In2CoS4 (space group #82); DFT-PBEsol; cell volume per atom 23 Å3/atom
NaKRbSb (space group #186); DFT-r2SCAN; ΔEf -0.6 eV/atom
Tb2O2Se (space group I4/mmm); DFT-r2SCAN; calculated electronic band gap 0.3 eV
SnEu2SeTe2 (space group #71); DFT-PBEsol; largest local magnetic moment (spin contribution) 6.595 μB
BiVF6 (space group R-3); LDA+U; largest local magnetic moment (spin contribution) 1.845 μB
Co2La2Si (space group #166); DFT-PBEsol; calculated electronic band gap 0.0 eV
In2YLaO6 (space group #123); SCAN (remark: doubtful); hole effective mass mh* harmonically averaged over directions 0.647 m0
Li2CsCl3 (space group #115); DFT-r2SCAN (remark: doubtful: two programs disagree under PBEsol); effective mass of electrons 0.70 m0
CuS2O7 (space group #2), 9 GPa; DFT-PBEsol (remark: doubtful: the cell isn't fully relaxed); largest local magnetic moment (spin contribution) 0.682 μB
lithium hexafluorostannate (Li2SnF6) (space group #146), lattice parameters set to Li2PbF6 values; PET-MAD-S 1.6 (machine-learned potential); C44 14.78 GPa; isotropic Poisson ratio (VRH) 0.218; longitudinal sound speed in the polycrystalline material 3.787 km s⁻¹; S-wave velocity of the polycrystalline material 2.274 km s⁻¹; Debye characteristic temperature from elastic data 323.6 K
RuSb (space group Pnma), +0.8% biaxial strain in the (010) plane; DFT-r2SCAN; a 5.923 angstrom; lattice parameter b 3.771 angstrom; lattice constant c 6.645 angstrom; mass density 9.971 g/cm^3; mean nearest-neighbour (NN) spacing 2.624 angstrom; minimum first-shell coordination distance d_min of Sb 2.624 angstrom [observed: RuSb (Pnma): a = 5.961, b = 3.702, c = 6.58 Å (diffraction, on the paper's own axes)]
Ba4AsTe2Br (space group I4/mmm); DFT-PBEsol; ΔEf -1.7 eV/atom
Nb5TaC3Te6 (space group #8); r2SCAN+D3(BJ); bulk modulus 60 GPa
InK3H2F4 (space group #12); B3PW91; calculated smallest valence-to-conduction band gap at the same k-point 6.951 eV
BiTi2Sb3 (space group #42), -0.5% (001) biaxial strain; PET-OMAD-S (machine-learned potential); total energy per atom referenced to zero strain 0.709 meV atom⁻¹; mean biaxial stress (tension positive) -1.018 GPa
TaHf (space group #221), -2.25% (001) biaxial strain; LDA (VWN); density of electronic states g(E) within roughly 0.2 eV on either side of the Fermi level 1.792 states/eV per atom; average band velocity magnitude at EF 4.393 10⁵ m/s